LiSi2N3 (Cmc21): calculated and measured properties

Band gap
- calculated, r²SCAN: 5.75 eV
- calculated, DD-RSH-CAM: 7.65 eV
- calculated, LDA: 4.97 eV
- calculated, PBE0: 7.26 eV
- calculated, PBEsol: 5.00 eV
- calculated, revPBE: 5.27 eV
- calculated, HSE06: 6.50 eV
- calculated, WC: 5.01 eV
- calculated, PBE: 5.06 eV
- calculated, GW (G0W0 from r²SCAN): 7.43 eV
- calculated, PBE0@PBE: 7.23 eV
- calculated, GW (G0W0 from PBE): 6.74 eV
- calculated, revTPSS: 5.13 eV
- calculated, HSEsol: 6.42 eV
- expt.: 6.4 eV (powder)